We ran GGA-PBEsol on zinc-blende BN (ε<sub>biax</sub> = +3% in the (111) plane) (remark: without LO-TO splitting) and found that its highest zone-center phonon is 1043 cm-1. When unstrained BN (F-43m) is measured, the highest zone-centre phonon is 1054 cm⁻¹.
When A15 V<sub>3</sub>Ge in Pm-3n, No. 223 is calculated with MS2, the density of states within about 0.2 eV of the Fermi level is 1.444 states/eV per atom.
We ran GGA-PBE on a nanosheet of MoTe<sub>2</sub> and found that its theoretical smallest direct gap is 1.083 eV.
When CdZn<sub>3</sub>Te<sub>4</sub> in Cm, No. 8 (P = 12 GPa) is calculated with DFT-LDA, the hole mass (harmonic mean over directions) is 0.216 m_e.
We ran r2SCAN meta-GGA on W<sub>2</sub>MoPd<sub>3</sub>Si<sub>3</sub> in I4mm, No. 107 (fixed W<sub>2</sub>MoGe<sub>3</sub>Si<sub>3</sub> cell) and found that its mean distance to the nearest neighbour is 2.594 Å and its mean distance from the Pd site to its 10 nearest neighbours is 2.700 Å.
When Sn<sub>5</sub>C<sub>4</sub>Ge in R3m, No. 160 (P = 10 GPa) is calculated with r2SCAN meta-GGA, the volume is 16.9 Å³/atom.
When Sc2InGaN4 in R-3m is calculated with GGA-PBEsol, the volume is 11.1 Å³/atom.
When WTiO<sub>4</sub> in Cmmm, No. 65 is calculated with GGA-PBE, the volume is 11.1 Å³/atom.
When Mo4S3 in R-3m is calculated with PBE+D3(BJ), the formation energy is -0.20 eV/atom.
When Al<sub>2</sub>NP in R3m, No. 160 is calculated with PBE+D3, the formation energy is -0.77 eV/atom.
When Al<sub>3</sub>P<sub>2</sub>As in Cc, No. 9 is calculated with MACE-MPA-0+D3(BJ) (machine-learned potential), the volume is 20.9 Å³/atom.
We ran PBE+D4 on Ga<sub>3</sub>Al<sub>2</sub>P<sub>5</sub> in R3m, No. 160 and found that its theoretical smallest direct gap is 1.863 eV.
We ran GGA-PBEsol on BaSrRu2O6 in Amm2 (+1% biaxial strain in the (010) plane) and found that its lattice constant a is 7.528 Å, its lattice constant b is 3.229 Å, its lattice constant c is 10.40 Å, its density is 6.872 g/cm³, its mean distance to the nearest neighbour is 2.116 Å and its shortest distance from Ru to its first shell of neighbours is 1.947 Å.
We ran WC on γ-TiCu (+1% equibiaxial strain in (100), other strain components zero) and found that its density of states at the Fermi level is 0.634 states/eV per atom and its mean Fermi velocity is 3.856 10⁵ m/s.
We ran GGA-PBEsol on In<sub>7</sub>AlSb<sub>7</sub>As in Pm, No. 6 and found that its volume is 33.0 Å³/atom.
When B2NP in R3m (-2% biaxial strain in the (0001) plane) is calculated with GFN1-xTB (tight binding), the lowest optical phonon at the zone centre (negative if imaginary) is 280.5 cm⁻¹.
When NiFe in Pm-3m, No. 221 is calculated with revPBE, the density of states within about 0.2 eV of the Fermi level is 1.622 states/eV per atom, the mean Fermi velocity is 2.657 10⁵ m/s, the spin polarisation near the Fermi level is -80.46 %, the largest spin moment on one atom is 2.943 μB and the energy relative to the P4/mmm structure is 128.7 meV/atom. In the lab, NiFe (alloy, Fm-3m) shows an ordered moment of 2.6 μB (for Fe, neutron diffuse scattering).
We ran r2SCAN meta-GGA on LaCd<sub>3</sub> in Fm-3m, No. 225 (P = 3 GPa) and found that its volume is 23.9 Å³/atom.
We ran GGA-PBEsol on BNbO4 in I41/amd and found that its static dielectric constant is 16.8.
When chalcopyrite BeSnAs<sub>2</sub> in I-42d, No. 122 (uniaxial [110] strain of +1%) is calculated with r2SCAN meta-GGA, the volume is 22.4 Å³/atom.
When B2 RbCl (ε<sub>biax</sub> = +1.2% in the (110) plane) is calculated with GGA-PBEsol (remark: without LO-TO splitting), the highest zone-center phonon is 104 cm-1. In the lab, RbCl (Fm-3m) shows a highest zone-centre phonon of 118 cm⁻¹ (film, far-infrared transmission).
When Nb<sub>2</sub>O<sub>5</sub> in P2<sub>1</sub>/m, No. 11 (+2.4% strain along [100], no Poisson relaxation) is calculated with optB88-vdW (remark: doubtful), the hole mass (harmonic mean over directions) is 2.393 m_e.
When Ga<sub>3</sub>AlAs<sub>4</sub> in P-4m2, No. 115 is calculated with GGA-PBEsol, the bulk modulus is 70 GPa.
When rorisite (CaFCl) in P4/nmm (+3.6% biaxial strain in the (100) plane, other dimensions held) is calculated with AM05, the energy relative to the unstrained cell is 15.24 meV/atom and the mean in-plane stress, positive in tension is 3.513 GPa.
When fcc In is calculated with GGA-PBEsol, the density of states within about 0.2 eV of the Fermi level is 0.437 states/eV per atom and the mean Fermi velocity is 14.90 10⁵ m/s.
We ran DFT-LDA on AlB2-type YB<sub>2</sub> in P6/mmm, No. 191 (+1.5% strain along [1-100], no Poisson relaxation) and found that its density of states within about 0.2 eV of the Fermi level is 0.322 states/eV per atom, its mean Fermi velocity is 6.078 10⁵ m/s, its energy relative to the unstrained cell is 2.889 meV/atom and its uniaxial stress, positive in tension is 5.410 GPa.
We ran GGA-PBEsol on cubic BaTiO<sub>3</sub> in Pm-3m, No. 221 (-3.6% strain along [111], no Poisson relaxation) and found that its mean distance to the nearest neighbour is 2.117 Å, its shortest distance from Ti to its first shell of neighbours is 1.961 Å and its longest distance from Ti to its first shell of neighbours is 1.961 Å.
When GdGaO3 in C2/m is calculated with GGA-PBEsol, the volume is 13.6 Å³/atom.
We ran GGA-PBE on HfMo<sub>2</sub>SnS<sub>8</sub> in C2/m, No. 12 and found that its formation energy is -0.71 eV/atom.
When GeS<sub>2</sub> in P4<sub>2</sub>/nmc, No. 137 is calculated with r2SCAN meta-GGA (remark: doubtful: it includes the strain energy of another functional's geometry), the formation energy is -0.38 eV/atom. As measured, GeS2 (P21/c) has a formation enthalpy of -125 kJ/mol (at 298 K, by fluorine bomb calorimetry).
We ran r2SCAN meta-GGA on cubic K<sub>3</sub>Bi and found that its lowest optical phonon at the zone centre (negative if imaginary) is 55.92 cm⁻¹.
We ran rSCAN on Na<sub>2</sub>O in Pn-3m, No. 224 and found that its volume is 20.8 Å³/atom. Experimentally, Na2O (Fm-3m) has a volume of 14.25 Å³/atom (diffraction).